r2SCAN+rVV10 predicts that O4SSr (Pmn2_1) has a volume per atom of 14.3 Å^3/atom. In experiments on O4SSr (Pnma), the volume is 12.78 Å³/atom (diffraction).
r2SCAN+rVV10 predicts that Ca2EuOPb (P4/mmm) has a crystallographic density D_x of 6.46 g/cm3, an E_hull (compound itself excluded from the hull) of 24 meV per atom, an atomization energy per atom of 4.31 eV atom⁻¹ and a Fermi-level density of states of 0.06 per eV per atom.
r2SCAN meta-GGA predicts that BaPb6Pd (I4/m) has a formation energy per atom of -0.29 eV atom⁻¹.
r2SCAN meta-GGA predicts that AgLi4Mn2Sb3 (Imm2) has a crystallographic density D_x of 4.90 g/cm3 and an atomization energy per atom of 2.80 eV atom⁻¹.
DFT (PBE) predicts that Ga5IrU (P4/mmm) has a formation energy per atom of -0.43 eV atom⁻¹.
r2SCAN meta-GGA predicts that LiNbO3-type NiO3Ti has a crystallographic density D_x of 5.14 g/cm3, an E_hull (compound itself excluded from the hull) of -4 meV per atom and an atomization energy per atom of 6.04 eV atom⁻¹. Experiment gives NiO3Ti (hexagonal, R-3) a density of 5 g/cm³ (298 K).
r2SCAN meta-GGA gives Cl2LiNa (Pna2_1) a formation energy per atom of -2.03 eV atom⁻¹.
DFT (PBE) gives B4NScY2 (R-3m) a calculated band gap of 0.00 eV.
r2SCAN meta-GGA gives B2CNi2Ti (I4/mmm) an elastic shear modulus of 51 GPa and a Young's modulus E of 143 GPa.
PBE0 predicts that AsF6Rb (Fm-3m) has a calculated band gap of 9.23 eV.
r2SCAN meta-GGA gives Li3Bi (P63/mmc) a crystallographic density D_x of 4.94 g/cm3 and an atomization energy per atom of 2.29 eV atom⁻¹. Experiment gives Li3Bi (Fm-3m) a density of 5.03 g/cm³ (X-ray density).
r2SCAN meta-GGA predicts that Ca3GeLuSi5 (Amm2) has a crystallographic density D_x of 4.02 g/cm3, an E_hull (compound itself excluded from the hull) of 59 meV per atom, an atomization energy per atom of 4.30 eV atom⁻¹ and a Fermi-level density of states of 0.34 per eV per atom.
r2SCAN+U predicts that Cl3CrK (Pnma) has a volume per atom of 24.7 Å^3/atom.
r2SCAN meta-GGA gives Li2LuO4Sc (P2/c) a formation energy per atom of -3.15 eV atom⁻¹.
r2SCAN meta-GGA gives CCrO5V (P-1) a net spin moment of 0.62 μB per atom.
HSE06 hybrid DFT gives PRhSe (R3) a calculated band gap of 1.79 eV.
r2SCAN+rVV10 gives FOV (P2_1/c) a net spin moment of 0.00 μB per atom.
a learned potential, which relaxed it where DFT didn't predicts that Rb4Pb3P4S15 (P1) has an average atomic volume at the MLIP-relaxed geometry of 27.06 Å^3/atom, a formation energy E_f from a purely MLIP-based relaxation of -0.736 eV atom⁻¹ and a ΔE_hull from MLFF-only structural relaxation of 49 meV per atom.
PBE+U gives V2SiO4 (Fd-3m) a volume per atom of 10.3 Å^3/atom.
r2SCAN meta-GGA predicts that CaMn2PN4 (I-42m) has a volume per atom of 11.2 Å^3/atom.
r2SCAN+rVV10 gives C2KN3 (R3) a B_0 of 64 GPa.
r2SCAN+U gives MnTcO4 (I41md) a formation energy per atom of -1.82 eV atom⁻¹.
HSE06 hybrid DFT predicts that BaGa2Se4 (I422) has a calculated lowest direct bandgap of 2.99 eV.
r2SCAN+rVV10 predicts that α-F4PbSn (P4/nmm) has an elastic shear modulus of 13 GPa and a Young's modulus E of 36 GPa.